When La$_3$Fe$_2$Sn$_7$ (space group Cmmm, no. 65) is calculated with r2SCAN, the electronic DOS in a window of about ±0.4 eV centered on the Fermi energy is 0.578 states/eV per atom, the spin polarisation near the Fermi level is -36.01 % and the maximum site-projected spin moment is 2.107 μB.
We ran LDA on L10 PtFe (remark: not the ground state) and found that its electronic DOS in a window of about ±0.4 eV centered on the Fermi energy is 1.272 states/eV per atom and its maximum site-projected spin moment is 2.641 μB. When it is measured, the ordered moment is 2.8 μB (for Fe, by neutron diffraction, on a bulk sample).